DFT results

Compound & Space group & Case & Method & Calculated energy band gap [eV] & experiment \\
\hline
orthorhombic TiNbCo$_4$Al$_2$ & #25 & - & DFT (LDA) & 0.00 & - \\
tetragonal Hf$_2$CrIn & #123 & - & HSE03+SOC & 0.00 & - \\
tetragonal Cs$_2$MgBr$_4$ & #139 & - & vdW-DF-C09 & 3.83 & - \\
orthorhombic CsHg$_2$GaSe$_4$ & #23 & - & DFT-HSE06 & 2.33 & - \\
trigonal SrScZn$_2$Ga$_2$ & #164 & - & DFT-HSE06 & 0.00 & - \\
cubic HgPt$_3$Al$_8$ & #221 & - & DFT-HSE06 & 0.00 & - \\
chalcopyrite CdSiP$_2$ & - & - & LDA+SOC & 1.24 & band gap 2.2 eV (chalcopyrite, 298 K) \\
In3Ga2AlP6 & C222 & - & r2SCAN+D3(BJ)-ATM & 1.69 & - \\
monoclinic ZnBi$_2$F$_8$ & #12 & - & GW (G0W0 from HSE06) & 7.69 & - \\
orthorhombic RuAl$_7$ & #65 & - & HSE12 & 0.00 & - \\
orthorhombic Nb$_5$In$_3$ & #65 & - & DFT (LDA) & 0.00 & - \\
orthorhombic YAgSSe & #35 & +1.5% uniaxial strain along [010] & MGGAC & 1.61 & - \\
Ca6SiGeO2 & Imm2 & at 2 GPa & r2SCAN+SOC & 0.26 & Ca6SiGeO2 (alloy, Pnma) at ambient pressure: band gap 0.84 eV (diffuse reflectance) \\
monoclinic Zn$_3$HgS$_3$Se & #6 & - & DFT-HSE06 & 1.65 & - \\
ZnMoO4 & P2/c & -4.5% biaxial strain in the (100) plane & DFT-HSE06 & 3.73 & unstrained ZnMoO4 (wolframite, P2/c): band gap 3.22 eV \\
In2Ga2PAs3 & P3m1 & +3.6% uniaxial strain along [0001] & DFT-HSE06 & 0.28 & - \\